Computed values

Formula	Space group	Theory	Remark	Volume [Å³ per atom]	experiment
Dy₃Ga₅O₁₂ garnet	-	PBE+D3	-	11.7	volume = 11.65 Å³/atom (300 K, diffraction)
monoclinic copper(II) fluoride	-	r2SCAN+D3	-	11.3	volume = 11.57 Å³/atom (diffraction)
triclinic copper tungstate	P1̄	PBE	-	12.0	volume = 11.10 Å³/atom (diffraction)
Tl₂TeBr₆	P4/mnc	PBE	-	36.2	volume = 33.10 Å³/atom (diffraction)
ZnTe	F-43m	HSE06	-	29.0	volume = 28.22 Å³/atom (diffraction)
cubic perovskite rubidium calcium fluoride	-	HSEsol	-	17.3	volume = 17.56 Å³/atom (diffraction)
orthorhombic BeSiN2	Pna21	MS2	-	8.3	volume = 8.36 Å³/atom (diffraction)
spinel manganese thiochromite	-	PBE	-	18.1	volume = 18.45 Å³/atom (diffraction)
Tl4Nb2S11	P-1	r2SCAN0	-	26.9	volume = 25.44 Å³/atom (diffraction)
Ba₂CuTeO₆	C2/m	r2SCAN+D3	-	14.0	Ba2CuTeO6 (I4/m): volume = 13.50 Å³/atom (diffraction)
melilite-type Sr₂CdGe₂OS₆	-	SCAN	-	24.0	-
cubic Laves phase LuIr₂	-	AM05	-	17.0	volume = 17.18 Å³/atom (diffraction)
BST50 (BaSrTi₂O₆)	Fm3̄m	PBE	-	12.6	-
rock salt tantalum carbide	-	LAK	-	11.3	volume = 11.04 Å³/atom (diffraction)
Ag₂PdO₂	Immm	revPBE+D3	-	13.5	volume = 13.56 Å³/atom (diffraction)
perovskite europium titanate	Pm3̄m	rev-vdW-DF2	-	11.9	volume = 11.91 Å³/atom (diffraction)
tungsten oxytetrafluoride (WOF₄)	P1̄	HSE06	it relaxed far from the starting structure	19.9	WOF4 (C2/m): volume = 14.86 Å³/atom (diffraction)
chromium(III) sulfate (Cr₂(SO₄)₃)	R3̄	optB88-vdW	-	12.4	volume = 12.30 Å³/atom (diffraction)
inverse spinel magnesium indium sulfide	Imma	HSEsol	-	21.6	MgIn2S4 (Fd-3m): volume = 21.80 Å³/atom (diffraction)
Na2Te	Fm-3m	MACE-MPA-0 (a learned potential that was trained on PBE), at its own relaxed structure and not DFT's	-	32.4	volume = 32.42 Å³/atom (diffraction)
rock-salt MnO	Fm-3m	PET-OMATPES (a learned potential that was trained on r2SCAN), at its own relaxed structure and not DFT's	-	11.0	volume = 10.97 Å³/atom (diffraction)
stephanite (Ag₅SbS₄)	-	r2SCAN+D4	-	20.7	volume = 20.87 Å³/atom (diffraction)
cubic SrTiO3	Pm-3m	B3LYP	-	12.1	volume = 11.91 Å³/atom (diffraction)
strontium hydroxide (Sr(OH)₂)	Pnma	vdW-DF2	-	12.6	-
hexagonal La2O3	P-3m1	r2SCAN	-	16.4	La2O3 (Ia-3): volume = 18.62 Å³/atom (diffraction)
γ-cesium lead iodide	-	BEEF-vdW	-	51.7	volume = 44.39 Å³/atom (293 K, diffraction)
TeI4	I41/amd	PBEsol	-	41.2	-
mercury chromium sulfide (HgCr₂S₄)	Fd3̄m	vdW-DF3-opt2	-	19.2	-
Li₂Pt₃B	P4₃32	AM05	-	12.8	volume = 12.84 Å³/atom (diffraction)
cubic potassium niobate	-	MS2	-	12.8	KNbO3 (P4mm): volume = 12.98 Å³/atom (diffraction)
AgAuTe4	P2/c	SCAN	-	28.4	volume = 27.81 Å³/atom (diffraction)
TmAu₃	Pmmn	rev-vdW-DF2	-	19.2	volume = 18.83 Å³/atom (diffraction)